Computed values

Ca2Fe2SiO7 (space group P21)
functional: PBE+U
cell volume per atom: 13.8 Å³/atom

CuCrO2 (space group C2/m, monoclinic), +1% biaxial strain in the (001) plane
functional: DFT-PBEsol
cell volume per atom: 10.6 Å³/atom
experiment: unstrained CuCrO2 (R-3m): volume 10.91 Å³/atom (diffraction)

β-TaNO (space group P21/c, monoclinic), -3.6% uniaxial strain along [001]
functional: DFT-PBE
cell volume per atom: 10.7 Å³/atom
experiment: unstrained TaNO (P21/c): volume 10.66 Å³/atom (diffraction)

TiSi2GeO8 (space group P-1)
functional: PET-OMAD-S (machine-learned potential)
cell volume per atom: 8.8 Å³/atom

Mg2PBr (space group R3m, rhombohedral), -3% biaxial strain in the (11-20) plane
functional: DFT-PBEsol
cell volume per atom: 26.0 Å³/atom

SnTaMoSe6 (space group P3m1)
functional: rev-vdW-DF2
cell volume per atom: 22.7 Å³/atom

TaSbO5 (space group I4mm, tetragonal)
functional: DFT-PBEsol
cell volume per atom: 18.5 Å³/atom

LiCuS (space group F-43m, cubic), at 12 GPa
functional: r2SCAN+D3(BJ)
cell volume per atom: 12.2 Å³/atom

YGe2NbO8 (space group I-4), +2% uniaxial strain along [100]
functional: DFT-PBEsol
cell volume per atom: 10.6 Å³/atom

HLuO2 (space group Pmn21)
functional: DFT-PBE
cell volume per atom: 11.2 Å³/atom

ordered Cd0.5Zn0.5O (space group P3m1, trigonal)
functional: MACE-MPA-0 (machine-learned potential)
cell volume per atom: 14.6 Å³/atom

CaCdAsI (space group Pmm2, orthorhombic), +3% uniaxial strain along [001]
functional: PBE+D4
cell volume per atom: 38.0 Å³/atom

ordered CoSi0.25Ge0.75 (space group Pm, monoclinic)
functional: DFT (LDA)
cell volume per atom: 12.1 Å³/atom

ordered TiGe0.5Si1.5 (space group Aem2, orthorhombic)
functional: DFT (LDA)
cell volume per atom: 14.1 Å³/atom

Pb2SeSO6 (space group Pm, monoclinic), -1% biaxial strain in the (010) plane
functional: SevenNet-0 (machine-learned potential)
cell volume per atom: 15.9 Å³/atom

InAu3O2 (space group Pmma, orthorhombic), +1.5% uniaxial strain along [001]
functional: PET-OMat-S (machine-learned potential)
cell volume per atom: 19.9 Å³/atom

ordered TlCl0.5Br0.5 (space group R-3m, rhombohedral)
functional: DFT-PBEsol
cell volume per atom: 33.4 Å³/atom

ordered Sc0.75In0.25N (space group R-3m, rhombohedral)
functional: PET-MAD-S 1.6 (machine-learned potential)
cell volume per atom: 11.6 Å³/atom

ThCr2Si2-type SrCo2P2
functional: MACE-MPA-0 (machine-learned potential)
cell volume per atom: 16.8 Å³/atom
experiment: volume 16.71 Å³/atom (diffraction)

TiSiO4 (space group I-4), -0.5% biaxial strain in the (110) plane
functional: rigid-ion Morse (force field)
cell volume per atom: 20.0 Å³/atom

RhCuAl2 (space group P4/mmm), -2% biaxial strain in the (001) plane
functional: DFT-PBE
cell volume per atom: 13.3 Å³/atom

ordered GaTe0.5Se0.5 (space group P3m1, trigonal), at 4 GPa
functional: r2SCAN+D3(BJ)
cell volume per atom: 24.7 Å³/atom

TaMoCuAl5 (space group P4/mmm, tetragonal), -3% biaxial strain in the (001) plane
functional: EAM (force field)
cell volume per atom: 15.9 Å³/atom

rock-salt SnSe
functional: DFT (LDA)
cell volume per atom: 25.6 Å³/atom
experiment: volume 27.27 Å³/atom (diffraction)